PBE+D3 gives a neutral oxygen vacancy (V_O) (next to 1 Si) in Zn4GeSiO8 (I-4) (pure-element reservoirs, 28-atom supercell) (remark: doubtful: it includes the strain energy of another functional's geometry) an E_f of 4.8 eV.
MACE-MPA-0 (machine-learned potential) gives a substitutional phosphorus impurity at the selenium site (P_Se) (site 2 of 3) in W2SSe3 (P3m1) (substitution level 1/12) (remark: doubtful: it includes the strain energy of another functional's geometry) a substitutional energy of 1.0 eV.
r2SCAN gives MnP-type PdGe (Pnma) (remark: doubtful: it includes the strain energy of another functional's geometry) an enthalpy of formation of -0.4 eV/atom.
PBE gives Co (Cmcm) a mean atomic volume of 11 Å³/atom. Experiment gives Co (Fm-3m) a volume of 11.13 Å³/atom (291 K, diffraction).
PBE gives LuScOs4 (P63mc) a density of states within about 0.4 eV of the Fermi energy of 0.922 states/eV per atom and a mixing enthalpy with respect to P63/mmc LuOs2 and P63/mmc ScOs2 of 1.348 meV per atom.
r2SCAN+rVV10 predicts that a substitutional sulfur impurity at the selenium site (S_Se) (next to 1 Pt and 2 Ti) in TiPtSe2Te2 (Pm) (substitution level 1/8) (remark: doubtful: it includes the strain energy of another functional's geometry) has a substitutional energy of -0.3 eV.
r2SCAN predicts that MgCdCaO3 (C2/m) has a density of 4.387 g/cm3, a mean nearest-neighbour (NN) spacing of 2.130 Å, an a of 11.41 Å, a b lattice parameter of 3.755 Å, a cell parameter along the c axis of 7.949 Å and a conventional unit cell angle β of 91.40 degrees.
PBEsol gives a sheet of InGaS2 (remark: doubtful: it includes the strain energy of another functional's geometry) a ΔE_mix vs. isostructural 2D InS and 2D GaS of 6.725 meV per atom.
r2SCAN gives a (001) slab of trogtalite (CoSe2) (t_film = 11.7 Å) (remark: doubtful: it includes the strain energy of another functional's geometry) a surface energy σ of 0.4 J m⁻².
PBE gives TlBi2 (P6/mmm) an a of 5.750 Å and a cell parameter along the c axis of 3.404 Å. When it is measured, a = 5.68, c = 3.37 Å (hexagonal AlB2-type, powder XRD).
PBE predicts that HfZrN (Pmn21) has a mean atomic volume of 16 Å³/atom.
PBEsol gives a neutral zinc vacancy (V_Zn) in CdZnSe2 (P-4m2) (+3% biaxial strain in the (001) plane, 32-atom supercell) (remark: doubtful: the moment doesn't fit the electron count, so bands are partly filled on this k-mesh) a total magnetic moment per cell of 0.883 μB and a highest spin moment of any atom of 0.075 μB.
r2SCAN+rVV10 predicts that a (001) slab of TiVSi4 (P2/c) (t_film = 6.1 Å) has a net spin moment of 0.2 Bohr magnetons per atom.
r2SCAN+rVV10 predicts that a (111)-oriented film of YIn3 (~10 Å thick, outermost In replaced by Mg) has a calculated energy band gap of 0.0 eV.
MACE-MPA-0 (machine-learned potential) gives a neutral P-on-N antisite in B2NP (P3m1) (36-atom cell, from the pure elements) an E_f of 1.1 eV.
LDA predicts that a sheet of MoSeTe (Cm) (2 layers) (remark: doubtful) has an EA of 3.7 eV.